{"compound": "Sr₆Ga₃O", "space_group": "No. 36", "method": "DFT (r2SCAN)", "V/N [Å^3/atom]": 35}
{"compound": "LaPd₂Au", "space_group": "No. 123", "method": "DFT (r2SCAN)", "V/N [Å^3/atom]": 20}
{"compound": "Ca₅Bi₃O", "space_group": "No. 140", "method": "DFT (r2SCAN)", "V/N [Å^3/atom]": 29}
{"compound": "Ti3Mo2Si3", "space_group": "P63/mcm", "method": "r2SCAN+rVV10", "V/N [Å^3/atom]": 15}
{"compound": "lead tetraborate (PbB₄O₇)", "space_group": "No. 31", "lab value": "volume = 8.58 Å³/atom (293 K, diffraction)", "method": "DFT (r2SCAN)", "V/N [Å^3/atom]": 9}
{"compound": "Y₁₇Bi₆ScO₃₆", "space_group": "No. 1", "method": "r2SCANh", "V/N [Å^3/atom]": 15}
{"compound": "TiNb₇", "space_group": "No. 139", "method": "DFT-PBEsol", "V/N [Å^3/atom]": 17}
{"compound": "HoH₂I", "space_group": "No. 166", "method": "r2SCAN+rVV10", "V/N [Å^3/atom]": 17}
{"compound": "Ga₂Se₅", "space_group": "No. 12", "method": "r2SCAN+rVV10", "V/N [Å^3/atom]": 26}
{"compound": "TlAc4Te3", "space_group": "I4/mmm", "method": "r2SCAN+rVV10", "V/N [Å^3/atom]": 38}
{"compound": "Ag₂Al₂TeS₃", "space_group": "No. 5", "method": "hybrid DFT (HSE06)", "V/N [Å^3/atom]": 24}
{"compound": "Zr8TiNb7C16", "space_group": "P-1", "method": "DFT (r2SCAN)", "V/N [Å^3/atom]": 12}
{"compound": "ordered Mg₀.₅Cd₀.₅Ag", "space_group": "No. 225", "lab value": "volume = 18.29 Å³/atom (diffraction)", "method": "DFT (r2SCAN)", "V/N [Å^3/atom]": 18}
{"compound": "Ca2Ni7AlP3", "space_group": "I-4m2", "method": "DFT (r2SCAN)", "V/N [Å^3/atom]": 14}
{"compound": "SrPdBi2", "space_group": "Immm", "method": "r2SCAN+rVV10", "V/N [Å^3/atom]": 28}
{"compound": "Y₃PdSn₃", "space_group": "No. 12", "method": "DFT (r2SCAN)", "V/N [Å^3/atom]": 25}
{"compound": "Sr₃Pd₄P₄", "space_group": "No. 71", "method": "DFT (r2SCAN)", "V/N [Å^3/atom]": 20}
{"compound": "Mg₄VO₅", "space_group": "No. 12", "method": "r2SCAN+U+rVV10", "V/N [Å^3/atom]": 9}
{"compound": "RbNbOI4", "space_group": "C2", "method": "DFT (r2SCAN)", "V/N [Å^3/atom]": 36}
{"compound": "TaWSi₄", "space_group": "No. 123", "method": "DFT (r2SCAN)", "V/N [Å^3/atom]": 14}
{"compound": "Rb₂SnO₂S", "space_group": "No. 63", "method": "r2SCAN+rVV10", "V/N [Å^3/atom]": 22}
{"compound": "rubidium carbodiimide (Rb₂CN₂)", "space_group": "No. 12", "method": "DFT (r2SCAN)", "V/N [Å^3/atom]": 21}
{"compound": "Mg₄Ta₆O₁₉", "space_group": "No. 197", "method": "r2SCAN+rVV10", "V/N [Å^3/atom]": 12}
{"compound": "ordered MgTe₀.₅Se₀.₅", "space_group": "No. 122", "method": "HSE06+D3", "V/N [Å^3/atom]": 28}